Compound; Space group; System; Theory; Remark; Result; measured
CoPt3Ni2; P4/mmm; -; r²SCAN; -; "average DOS within approximately ±0.4 eV of the Fermi level 0.992 states/eV per atom; degree of spin polarisation around E_F -60.05 %; largest atomic spin magnetic moment 2.124 Bohr magnetons"; -
CsRbGa2S4 (100); C2; 14.1-Å-thick slab; GGA-PBE; -; electron affinity 2.3 eV; -
SnZnSe2; R3m; -; DFT-LDA; -; reciprocal of the direction-averaged inverse hole effective mass 0.238 m0; -
epsilon-diindium trisulfide (0001); -; 6.0-Å-thick slab; PBEsol+D3(BJ); -; valence band maximum below the vacuum level 6.0 eV; -
Li2NbBiO6 (11-20); R-3; 7.9-Å-thick slab; HSE06@PBE; -; theoretical bandgap 2.4 eV; -
NaLaZn2Cd2P4; Pm; -; PET-MAD-S 1.6 (machine-learned potential); -; volume 21 Å^3/atom; -
alpha-germanium(II) selenide; Pnma; two-dimensional (2D) nanosheet, 2L; DFT-LDA; doubtful; energy of cleavage 0.4 J/m^2; -
Na8CdSb3; Cm; two solute atoms near each other; GGA-PBE; doubtful: it includes the strain energy of another functional's geometry; E_int of the pair (< 0 for attraction) -0.401 eV; -
Ba2TiMnO6; Fm-3m; lead dopant on a barium site (PbBa), site fraction 1/8; r²SCAN; not the ground state; "net magnetic moment of the simulation cell (spin only) 12 Bohr magnetons; largest atomic spin magnetic moment 2.727 Bohr magnetons"; -
TiBiSc2O6; R3; -; GGA-PBEsol; -; largest atomic spin magnetic moment 0.295 Bohr magnetons; -
CdHg2Te3 (11-20); P3m1; 6.9-Å-thick slab; r²SCAN; -; γ_surf 0.2 J/m^2; -
CsRbCl2; P4/mmm; -; PET-OMat-S (machine-learned potential); -; softest optical mode frequency at q = 0 (negative if unstable) 36.03 cm⁻¹; -
Cu4Mn2SnPtS8; Amm2; -; MACE-MPA-0 (machine-learned potential); -; θ_D from the mean sound velocity 232.0 K; -
gallium monosulfide; R-3m; two-dimensional (2D) nanosheet, 2L; PBEsol+D3; -; electron affinity 3.8 eV; -
Sn2GeSiO8; Cmm2; -; GGA-PBEsol; -; "unit-cell parameter a 6.406 Å; cell parameter along the b axis 6.422 Å; unit-cell parameter c 6.019 Å"; -
L10 MnGa (101); P4/mmm; 13.1-Å-thick slab; GGA-PBE; -; "average nearest-neighbour interatomic distance 2.634 Å; slab thickness between the outermost nuclei 11.31 Å; minimum interatomic distance 2.625 Å"; -
HfZrTi2O8; Pmmm; -; GGA-PBE; -; ΔH_f -3.2 eV atom⁻¹; -
Ba2NbZrO6; P4/mmm; indium dopant on a barium site (InBa), site fraction 1/8; GGA-PBE; doubtful: it includes the strain energy of another functional's geometry; ΔE_sub 3.6 eV; -
Ag3Ir; Pm-3m; -; GGA-PBEsol; -; average DOS within approximately ±0.4 eV of the Fermi level 0.791 states/eV per atom; -
α-quartz GeO2; P3221; (0001) surface, 11.3 Å film; GGA-PBEsol; doubtful: it includes the strain energy of another functional's geometry; γ_surf 1.0 J/m^2; -
3R-molybdenum(IV) telluride; R3m; -; PBE+D2; -; volume 25 Å^3/atom; MoTe2 (P63/mmc): volume = 24.96 Å³/atom (diffraction)
yttrium orthoniobate; P2/c; -; RPBE; -; theoretical minimum vertical band gap 3.685 eV; YNbO4 (C2/c): band gap = 4.1 eV (powder, absorption edge and luminescence excitation)
beta-Sn-type indium monoantimonide; -; -; SevenNet-0 (machine-learned potential); -; volume 29 Å^3/atom; InSb (F-43m): volume = 33.98 Å³/atom (diffraction)
ditantalum pentoxide; Cmmm; -; HSE06@PBE; -; theoretical bandgap 4.0 eV; Ta2O5 (phase not stated): band gap = 4.2 eV (300 K)
boron nitride; P-6m2; two-dimensional (2D) nanosheet, 2L; revPBE; -; theoretical minimum vertical band gap 4.566 eV; BN (hexagonal (h-BN), P63/mmc): smallest direct gap = 6.45 eV (film, doped, 300 K, photocurrent excitation spectroscopy)
GaAl5Sb6; P3m1; -; DFT-LDA; -; "theoretical largest spacing between adjacent energy levels near the Fermi level 0.649 eV; theoretical electronic gap between occupied and empty levels 0.649 eV"; -
Ge7Si; P3m1; neutral germanium vacancy (VGe) (site 3 of 7), Si-rich environment, 32 atoms per supercell; DFT-LDA; doubtful; formation enthalpy 2.5 eV; -
2H-moly disulfide; -; rhenium dopant on a molybdenum site (ReMo), site fraction 1/8; PBE+D3(BJ); -; "unit-cell parameter a 3.141 Å; unit-cell parameter c 12.01 Å; ⟨d⟩ from the doped site to its 6 NNs 2.389 Å; ΔV_atom/V_atom -0.890 %"; -
GeBi2Sb2Te7; P3m1; titanium dopant on an antimony site (TiSb) (site 2 of 2), site fraction 1/6; PET-OMat-S (machine-learned potential); doubtful: it includes the strain energy of another functional's geometry; ΔE_sub -1.1 eV; -
C49 titanium disilicide (001); Cmcm; 7.1-Å-thick slab; DFT-LDA; -; average DOS within approximately ±0.2 eV of the Fermi level 0.459 states/eV per atom; -
face-centered cubic platinum (111); -; 11.5-Å-thick slab; GGA-PBEsol; doubtful: it includes the strain energy of another functional's geometry; γ_surf 1.9 J/m^2; Pt (Fm-3m): mean surface energy = 2.28 J/m² (polycrystal)
Mo2Se3Te; P-3m1; antimony dopant on a tellurium site (SbTe), site fraction 1/6; r2SCAN+rVV10; doubtful; theoretical largest spacing between adjacent energy levels near the Fermi level 0.547 eV; Mo2Se3Te (alloy, P63/mmc): optical gap = 1.42 eV (1 layer, photoluminescence peak)